First-principles data

| Compound | Symmetry | Theory | Result | expt. |
|---|---|---|---|---|
| Ba4CaPtCd2 | Fmmm | r2SCAN | calculated band gap 0.00 eV | - |
| Ni3Lu4 | I-43d | r2SCAN | magnetic moment per atom 0.00 μB/atom | - |
| GaZnIr3Cr | P4/nmm | r2SCAN | shear modulus of elasticity 100 GPa; Young's modulus 264 GPa | - |
| SbTeCl | P3m1 | r2SCAN+D4 | formation energy per atom -0.55 eV per atom | - |
| Ca3Al2N4 | C2/c | PBE | formation energy per atom -1.10 eV per atom | - |
| Mn11O16 | P2 | r2SCAN+U | largest atom-resolved magnetic moment 4.04 μB; μ0M 0.95 T; energy change from FM to the most stable non-FM ordering -8.3 meV per magnetic atom | - |
| Sn2OF2 | C2/m | r2SCAN+rVV10 | magnetic moment per atom 0.00 μB/atom | - |
| AlBN2 | I-42d | HSE06 | calculated band gap 4.17 eV | - |
| InLiK2F6 | R3 | PBE0 | calculated smallest direct band-gap energy Eg,dir 8.34 eV; D_calc 3.20 g/cm³; ΔE vs. competing phases 77 meV atom⁻¹ | - |
| FeMgK4Se4 | I222 | r2SCAN | largest atom-resolved magnetic moment 3.36 μB; μ0M 0.00 T; energy change from FM to the most stable non-FM ordering -1 meV per magnetic atom | - |
| KRb2BF6 | Fm-3m | HSE06 | calculated band gap 8.61 eV | - |
| AlPtFe6 | R-3m | r2SCAN | formation energy per atom -0.21 eV per atom | - |
| Pd2Sc | Immm | r2SCAN | shear modulus of elasticity 36 GPa; Young's modulus 100 GPa | - |
| AgLaOSe | P4/nmm | HSE06 | calculated band gap 2.17 eV | - |
| Bi4BrCl3 | Cm | HSE06 | calculated band gap 1.06 eV | - |
| CoBe3B2 | P6/mmm | r2SCAN | magnetic moment per atom 0.09 μB/atom | - |
| Fe2Sc3Ga3S12 | P63 | r2SCAN | magnetic moment per atom 0.00 μB/atom | - |
| Pd2OF2 | I41/amd | HSE06 | calculated band gap 2.92 eV | - |
| Be15Os6Ni8 | Fm-3m | r2SCAN | D_calc 10.69 g/cm³; ΔE vs. competing phases 45 meV atom⁻¹; E_coh per atom 5.27 eV per atom; DOS at the Fermi level 0.33 per eV per atom | - |
| RbGe2Cl5 | Ama2 | HSE06 | calculated smallest direct band-gap energy Eg,dir 3.84 eV | - |
| Sc2PbS4 | Pnma | r2SCAN | formation energy per atom -1.76 eV per atom | - |
| GaZnMn | I4mm | r2SCAN | magnetic moment per atom 0.00 μB/atom | - |
| lanthanum cobalt manganese oxide | C2/m | PBE | largest atom-resolved magnetic moment 2.55 μB; μ0M 0.59 T; magnitude of the spin polarization at the Fermi level 100 %; energy change from FM to the most stable non-FM ordering 3 meV per magnetic atom | La2CoMnO6 (P21/c): saturation moment per atom 0.568 μB (powder, 5 K, vibrating-sample magnetometry at 5 T) |
| actinium oxybromide | P4/nmm | optB86b-vdW | D_calc 7.79 g/cm³; ΔE vs. competing phases -202 meV atom⁻¹ | density 7.9 g/cm³ (tetragonal, 298 K) |